Computed values

Compound; Space group; System; Theory; Remark; Result; expt.
VW4C5; P-6m2; -; GGA-PBEsol; -; density of states within about 0.2 eV of the Fermi level 0.318 states/eV per atom; -
Al2PAs; P3m1; -; r²SCAN; -; calculated band gap 1.68 eV; -
BaCaNb2O6; P4/mmm; biaxial ε∥ = -4.5%, (001) plane; PET-OMat-S (machine-learned potential); -; "energy relative to the unstrained cell 73.12 meV/atom; mean in-plane stress, positive in tension -20.99 GPa"; -
GeS; -; nanosheet, using the GeSe cell parameters; HSE06@PBE; -; electron affinity 3.29 eV; -
NaCuMnO2; Pnma; -; r²SCAN; -; magnetic moment 0.05 μB/atom; -
ScInO3; R32; -; r²SCAN; doubtful: it includes the strain energy of another functional's geometry; formation energy -2.84 eV/atom; -
Ga2Al2P3As; Amm2; -; HSE03; -; calculated band gap 1.91 eV; -
Ir5Sn7; I4mm; [001] axis strained uniaxially by +3%; revTPSS; doubtful; density of states within about 0.4 eV of the Fermi level 0.361 states/eV per atom; -
TiNbVN3; P-6m2; P-6m2 ordering, 14% unlike pairs; PW91; doubtful: it includes the strain energy of another functional's geometry; energy relative to the P3m1 order 2.161 meV/atom; -
beta-quartz SiO2; -; biaxial ε∥ = -2.4%, (11-20) plane; GGA-PBEsol; -; "energy relative to the unstrained cell 10.10 meV/atom; mean in-plane stress, positive in tension -4.860 GPa"; -
M'-type YTaO4; -; -; HSE06@PBE; doubtful: the step to a band edge, which was taken from another method's bands, may not hold here; calculated band gap 5.94 eV; optical gap = 5.1 eV (at an unstated temperature, from absorption and luminescence, on a powder)
C; R-3m; biaxial ε∥ = -0.8%, (0001) plane; GFN1-xTB (tight binding); without LO-TO splitting; highest zone-center phonon 1555 cm-1; unstrained C (diamond, Fd-3m): highest zone-centre phonon = 1331 cm⁻¹ (Raman)
Al3B5As8; Pm; at 6 GPa; PBE+D3(BJ); -; "longest distance from As to its first shell of neighbours 2.131 Å; change in volume -6.686 %"; -
rhombohedral Sb; -; biaxial ε∥ = -1%, (0001) plane; GGA-PBEsol; -; volume 29.6 Å³/atom; unstrained Sb (R-3m): volume = 29.96 Å³/atom (4 K, diffraction)
hcp Cu; -; biaxial ε∥ = -1.2%, (11-20) plane; GGA-PBE; -; lowest optical phonon at the zone centre (negative if imaginary) 117.8 cm⁻¹; -
Hf2Sn2S7Te; Cm; pressurized to 4 GPa; r²SCAN; -; "longest distance from Te to its first shell of neighbours 2.902 Å; change in volume -7.698 %"; -
SnSi2Ge3; Imm2; -3% uniaxial strain along [010]; LDA; -; "longest distance from Si to its first shell of neighbours 2.406 Å; mean transverse strain 0.635 %"; -
rutile NbO2; -; -; GGA-PBEsol; -; formation energy -2.65 eV/atom; formation enthalpy = -797 kJ/mol (rutile type)
Cd2SSe; R3m; biaxial ε∥ = +0.5%, (0001) plane; GGA-PBEsol; -; "hole mass (harmonic mean over directions) 0.191 m_e; energy relative to the unstrained cell 0.248 meV/atom; mean in-plane stress, positive in tension 0.458 GPa"; -
Ge2Si; I4/mmm; -; GFN1-xTB (tight binding); doubtful: it relaxed to a cell whose proportions differ from the given one's by over 8%; volume 21.3 Å³/atom; -
Ti2NbVN4; R3m; biaxial ε∥ = +3%, (10-10) plane; MACE-MPA-0 (machine-learned potential); -; "energy relative to the unstrained cell 20.92 meV/atom; mean in-plane stress, positive in tension 11.52 GPa"; -
CsCl-type NiAl; -; -; r²SCAN; -; "elastic constant C44 135.4 GPa; melting point 2053 K; Poisson's ratio (Hill average) 0.302; longitudinal speed of sound in a polycrystal 6.992 km/s; transverse speed of sound in a polycrystal 3.724 km/s; elastic Debye temperature 545.4 K"; C44 = 116.8 GPa (single crystal), melting point = 1955 K (differential thermal analysis), Poisson's ratio = 0.307
PbZr3O4Cl6; Fm-3m; pressurized to 12 GPa; GGA-PBEsol; -; volume 15.2 Å³/atom; -
GeSiO4; C2; -; LDA; -; volume 14.3 Å³/atom; -
sphalerite-type CdSe; -; [110] axis strained uniaxially by -0.5%; GGA-PBE; -; "energy relative to the unstrained cell 0.099 meV/atom; uniaxial stress, positive in tension -0.208 GPa"; -
cubic BaCl2; -; [001] axis strained uniaxially by +0.5%; LDA; -; "lowest optical phonon at the zone centre (negative if imaginary) 143.6 cm⁻¹; mean electronic relative permittivity 3.128"; -
MoSSe; P-6m2; biaxial ε∥ = -0.75%, (0001) plane; PBE+D3(BJ); -; "lattice constant a 3.185 Å; lattice constant c 12.42 Å; density 6.299 g/cm³; mean distance to the nearest neighbour 2.459 Å; shortest distance from Mo to its first shell of neighbours 2.408 Å; longest distance from Mo to its first shell of neighbours 2.509 Å"; -
PtO2; -; nanosheet, +0.8% in-plane biaxial strain; GGA-PBEsol; without LO-TO splitting; highest zone-center phonon 571 cm-1; -
HfNbSn2S8; Cm; -; LDA; -; density of states within about 0.4 eV of the Fermi level 0.230 states/eV per atom; -
rutile GeO2; P42/mnm; +2.25% biaxial strain in the (001) plane, other dimensions held; GGA-PBE; without LO-TO splitting; highest zone-center phonon 738 cm-1; unstrained GeO2 (rutile, P42/mnm): highest zone-centre phonon = 870 cm⁻¹ (single crystal, B2g, Raman)
Hf4ZrNbN6; P3m1; biaxial ε∥ = +1.5%, (0001) plane; r²SCAN; -; strain normal to the (0001) plane -1.380 %; -
In3NAs2; Imm2; +3% equibiaxial strain in (001), other strain components zero; PET-OMAD-S+D3(BJ) (machine-learned potential); -; "energy relative to the unstrained cell 19.42 meV/atom; mean in-plane stress, positive in tension 4.280 GPa"; -